CuF2 (P42/mnm) by GGA-PBEsol (remark: doubtful: it relaxed to a cell whose proportions differ from the given one's by over 8%) -> cell volume per atom 11 A^3/atom [experimental value: CuF2 (P21/c): volume 11.57 Å³/atom (diffraction)]
Ga2PdLaSi (Imm2) by SevenNet-0 (machine-learned potential) -> cell volume per atom 20 A^3/atom